Calculated properties

| formula | symmetry | experiment | method | calculated bandgap [eV] |
|---|---|---|---|---|
| NaI (sodium iodide) | Fm-3m | band gap = 6.0 eV | GW (G0W0@PBE) | 5.78 |